First-principles data

## B1 OZn, biaxial ε∥ = +1.6%, (001) plane
GW (G0W0@LDA) results
computed smallest direct gap: 3.620 eV
experimental value: unstrained OZn (P63mc): band gap 3.2 eV (300 K)

## chalcopyrite BCuS2
rSCAN results
computed smallest direct gap: 2.002 eV
experimental value: band gap 3.61 eV (powder, UV-Vis diffuse reflectance)

## 2H-AlP
DFT (PBE) results
computed smallest direct gap: 2.414 eV
experimental value: AlP (zincblende, F-43m): smallest direct gap 3.63 eV (4 K, optical)

## alpha-GeTe in #160
DFT (PBEsol) results
computed smallest direct gap: 0.497 eV

## Br2HMgNa in #47, pressure: 2 GPa
HSE06@PBE results
computed smallest direct gap: 5.245 eV

## H3O9P3Sc2 in #176, biaxial ε∥ = +1.2%, (0001) plane
DFT-LDA results
computed smallest direct gap: 4.455 eV

## cubic Y2O3 in Ia-3
HSE06@PBE results
computed smallest direct gap: 5.826 eV
experimental value: band gap 5.8 eV

## PbPS3, sheet
DFT (PBE) results
computed smallest direct gap: 2.124 eV

## K2GeBr6 in P4/mnc, on the lattice of K2SnBr6
HSE06@PBE results
computed smallest direct gap: 2.034 eV

## In4S2SeTe in #6, biaxial ε∥ = -2.25%, (001) plane
PBE+D3(BJ) results
computed smallest direct gap: 1.277 eV

## ZrSnS4, sheet
DFT (r2SCAN) results
computed smallest direct gap: 1.217 eV

## α-PbO2-type H2Mg, biaxial ε∥ = +1%, (001) plane
hybrid DFT (HSE06) results
computed smallest direct gap: 4.841 eV

## Sr2TiSnO6 in P4/mmm
optB88-vdW results
computed smallest direct gap: 2.331 eV

## gamma-ClCu, uniaxially strained by +1% along [001]
hybrid DFT (HSE06) results
computed smallest direct gap: 2.439 eV
experimental value: unstrained ClCu (F-43m): band gap 3.3 eV (at the zone centre)

## BaO6SrTiZr in #47, uniaxially strained by -2.4% along [010]
DFT (PBEsol) results
computed smallest direct gap: 2.245 eV

## BiKO6Ti2 in #123
DFT (r2SCAN) results
computed smallest direct gap: 2.600 eV
experimental value: K0.5Bi0.5TiO3 (alloy, P4mm): optical gap 3.01 eV (ceramic, direct, UV-visible)